Calculated properties

Task: estimate the PBEsol+SOC result for Zr2Sb [I4/mmm].
Answer: λ 0.55, relative contribution of the three lowest phonon branches to λ 35 %, superconducting critical temperature Tc 1.6 K, anisotropic superconducting transition temperature 1.8 K, critical temperature Tc estimated with McMillan's equation 1.9 K and Tc^AD 2.0 K

Q: What does r2SCAN+SOC give for electrons in Tl2HgGeTe4 [I-42m] (remark: The undoped crystal's own electrons and holes change the coefficient by 10 μV/K or more up to 10¹⁸ per cm³ at 300 K, up to 10¹⁹ at 600 K and up to 10²⁰ at 900 K, and the second set's often at heavier doping and lower temperature too. Those values hang on the gap, and on giving electrons and holes the same relaxation time. r2SCAN usually makes a gap too narrow. HSE06 gives these bands a gap of 0.32 eV)?
A: The maximum PF/τ at 300 K with a Seebeck coefficient of at least 100 μV/K in magnitude is 5.8 ×10¹⁰ W/(m K² s) and the maximum PF/τ at 600 K with a Seebeck coefficient of at least 100 μV/K in magnitude is 22 ×10¹⁰ W/(m K² s).

Task: estimate the DFT-r2SCAN result for BaSrW2O8 [I-4m2] (remark: signs depend on the cell's orientation).
Answer: r13^ion 0.35 pm/V and r51^ion -0.19 pm/V

Task: estimate the r2SCAN and r2SCAN+rVV10 result for NaYSe2 [R-3m].
Answer: highest polar LO phonon frequency 244 cm⁻¹

Task: estimate the DFT-r2SCAN result for reznitskyite (CaMgVO4F).
Answer: Fröhlich electron-phonon coupling parameter for holes 9.16 and mean longitudinal optical phonon energy 54 meV

Task: estimate the DFT-r2SCAN result for Ca4TbO(BO3)3 [Cm].
Answer: centroid of the Ca-projected phonon DOS 226 cm⁻¹, centroid of the Tb-projected phonon DOS 131 cm⁻¹, centroid of the B-projected phonon DOS 903 cm⁻¹ and centroid of the O-projected phonon DOS 461 cm⁻¹

Task: estimate the DFT-r2SCAN result for BaAl2Sb2O7 [R32].
Answer: largest squared electromechanical coupling factor for thickness-shear vibration 2.4 %, max. e31,f (clamped film) 0.38 C/m² and highest figure of merit for piezoelectric energy harvesting 1.8 GPa

Q: What does DFT-r2SCAN give for BaSi7N10 [Pc]?
A: The powder SHG coefficient is 0.85 pm/V, the maximum SHG coefficient d for parallel pump and harmonic polarizations is 1.80 pm/V and the Miller's delta is 0.029 pm/V.

Task: estimate the DFT-r2SCAN result for Sr2MgZrS5 [Cmc2_1].
Answer: maximum Pockels coefficient r_max 4.93 pm/V, (n³r)_max 62.8 pm/V and largest n³r divided by the dielectric constant along the field 2.15 pm/V

Task: estimate the r2SCAN+SOC result for ZnInON [Pmc2_1] (remark: The undoped crystal's own electrons and holes change the coefficient by 10 μV/K or more up to 10¹⁸ per cm³ at 300 K, up to 10¹⁹ at 600 K and up to 10²⁰ at 900 K, and the second set's often at heavier doping and lower temperature too. Those values, of which some even have their sign reversed, hang on the gap, and on giving electrons and holes the same relaxation time. r2SCAN usually makes a gap too narrow. HSE06 gives these bands a gap of 1.10 eV).
Answer: Seebeck coefficient α at 300 K without doping -219 uV/K, Seebeck coefficient α at 600 K without doping -114 uV/K and Seebeck coefficient α at 900 K without doping -88 uV/K

Task: estimate the HSE06+SOC result for holes in ZnGa4As4S [R3m].
Answer: Seebeck coefficient at 300 K and a carrier concentration of 1e+18 cm⁻³ 370 uV/K, Seebeck coefficient at 300 K and a carrier concentration of 1e+19 cm⁻³ 181 uV/K and Seebeck coefficient at 300 K and a carrier concentration of 1e+20 cm⁻³ 62 uV/K

Q: What does r2SCAN+SOC give for electron transport in Sr3Si2As4 [C2/c]?
A: The Seebeck coefficient at 600 K and a carrier concentration of 1e+18 cm⁻³ is -556 uV/K, the Seebeck coefficient at 600 K and a carrier concentration of 1e+19 cm⁻³ is -361 uV/K, the Seebeck coefficient at 600 K and a carrier concentration of 1e+20 cm⁻³ is -188 uV/K and the Seebeck coefficient at 600 K and a carrier concentration of 1e+21 cm⁻³ is -63 uV/K.

Task: estimate the DFT-r2SCAN result for β-Ti3Au [Pm-3n].
Answer: mean linear CTE at 300 K 10.2 ppm/°C, linear thermal expansivity α averaged over the range 300–1000 K 10.8 ppm/°C, coefficient of thermal expansion at 300 K in the full quasiharmonic approximation 10.7 ppm/°C, electronic contribution to the thermal expansion coefficient 0.1 ppm/°C, thermodynamic Gruneisen parameter (300 K) 1.80 and (∂P/∂T)_V at 300 K 4.3 MPa/K

Q: What does DFT-r2SCAN give for Cu2CdGeTe2S2 [C2] (remark: signs depend on the cell's orientation)?
A: The piezo coefficient d34 is -1.7 pC/N and the piezo coefficient d36 is -1.3 pC/N.

Task: estimate the r2SCAN+U and HSE06 result for Ti2VO6 [Pnnm].
Answer: ion-clamped dielectric constant 5.67, ionic permittivity 155, refractive index (RI) 2.38, birefringence δ 0.268, reflectivity below the band gap 0.167 and αel 14.2 Å³ per formula unit

Q: What does r2SCAN and r2SCAN+rVV10 give for Sc(HCO2)3 [R-3c]?
A: The highest polar LO phonon frequency is 3062 cm⁻¹.

Q: What does DFT-r2SCAN give for La2ZnO4 [Pnma]?
A: The formation enthalpy is -3.06 eV/atom.

Q: What does DFT-r2SCAN give for inverse spinel Zn2SnO4 [Imma]?
A: The ion-clamped dielectric constant is 4.08, the ionic permittivity is 6.80, the refractive index (RI) is 2.02, the birefringence δ is 0.068, the reflectivity below the band gap is 0.114 and the αel is 9.80 Å³ per formula unit.
When Zn2SnO4 (Fd-3m) is measured, the electronic permittivity is 4.13 (film, optical reflectance) and the refractive index is 2.

Task: estimate the r2SCAN+SOC result for holes in BaCa2Y6O12 [P-6] (remark: The holes are so heavy that they may hop rather than move in bands, which the calculation assumes).
Answer: Seebeck coefficient at 300 K and a carrier concentration of 1e+18 cm⁻³ 755 uV/K, Seebeck coefficient at 300 K and a carrier concentration of 1e+19 cm⁻³ 557 uV/K, Seebeck coefficient at 300 K and a carrier concentration of 1e+20 cm⁻³ 360 uV/K and Seebeck coefficient at 300 K and a carrier concentration of 1e+21 cm⁻³ 170 uV/K

Q: What does DFT-r2SCAN give for NaCuO [I4/mmm]?
A: The volume per atom is 14.9 Å³/atom.
Measurements on it find a volume of 15.27 Å³/atom (diffraction).

Task: estimate the DFT-r2SCAN result for Ti4P3 [I-43d].
Answer: ω_max 403 cm⁻¹, ⟨ωph⟩ 256 cm⁻¹, Debye temperature from the mean lattice vibrational frequency 491 K, widest phononic band gap 56 cm⁻¹, E_ZPE 47.6 meV per atom and gravimetric heat capacity at constant volume (298 K) 0.536 J/g·K

Task: estimate the DFT-HSE06 result for Fe3O2(BO3) ludwigite [Pbam].
Answer: ion-clamped dielectric constant 4.85, refractive index (RI) 2.20, birefringence δ 0.283, reflectivity below the band gap 0.141 and αel 12.1 Å³ per formula unit

Task: estimate the r2SCAN+SOC result for electron transport in Mg3WN4 [Pmn2_1].
Answer: Seebeck coefficient at 900 K and a carrier concentration of 1e+18 cm⁻³ -842 uV/K, Seebeck coefficient at 900 K and a carrier concentration of 1e+19 cm⁻³ -644 uV/K, Seebeck coefficient at 900 K and a carrier concentration of 1e+20 cm⁻³ -445 uV/K and Seebeck coefficient at 900 K and a carrier concentration of 1e+21 cm⁻³ -246 uV/K

Task: estimate the DFT-r2SCAN result for TaIrSi [F-43m] (at 300 K).
Answer: cubic anharmonic force as a percentage of the harmonic force at classical thermal displacements 11, four-phonon scattering as a percentage of all scattering of heat-carrying phonons 3 and coherences' conductivity κC as a percentage of total lattice thermal conductivity 0.00